In the lab, AlCuS2 (I-42d) shows a volume of 18.57 Å³/atom (diffraction). When chalcopyrite AlCuS₂ is calculated with mBEEF, the cell volume per atom is 18.5 Å³/atom.
We ran PET-OMat-S (machine-learned potential) on ScAgIn (Amm2) and found that its cell volume per atom is 21.3 Å³/atom.